Crystal  Symmetry  Case  Functional  Remark  Result  observed
monoclinic Ge4SSe3  Pm  -  mBJ  -  harmonic mean of the directional hole effective masses 1.159 m₀  -
orthorhombic Hf4Ru3Co  Pmmm  at the lattice parameters of Hf4Fe3Co  DFT (r2SCAN)  -  calculated energy band gap 0.00 eV  -
CuCNS  P63mc  -4.5% uniaxial strain along [11-20], other dimensions held  hybrid DFT (HSE06)  -  calculated direct band gap 3.612 eV; energy difference ΔE with respect to the unstrained lattice 6.088 meV per atom; uniaxial tensile stress (negative in compression) -2.348 GPa  CuCNS (rhombohedral beta-CuCNS, R3m): smallest direct gap 3.84 eV (film, UV-vis absorption)
hexagonal Ba3Sb2P  P-62m  -  DFT-PBEsol  -  atomic volume 38.0 Å3/atom  -
tetragonal MnBeSe2  I-42d  -  hybrid DFT (HSE06)  not the ground state  calculated energy band gap 2.18 eV  -
tetragonal Sc2OS2  P4/nmm  (001) biaxial strain, ε = +2.4%  HSEsol  -  calculated energy band gap 0.71 eV  -
4H-silicon carbide  -  +4.5% [1-100]/[11-20] shear strain  BLYP  -  harmonic mean of the directional hole effective masses 0.690 m₀  unstrained SiC (4H, P63mc): hole mass 1 m_e (density-of-states)
trigonal LiCrTe2  P-3m1  parallel spin alignment  DFT (r2SCAN)  -  atomic volume 23.5 Å3/atom  -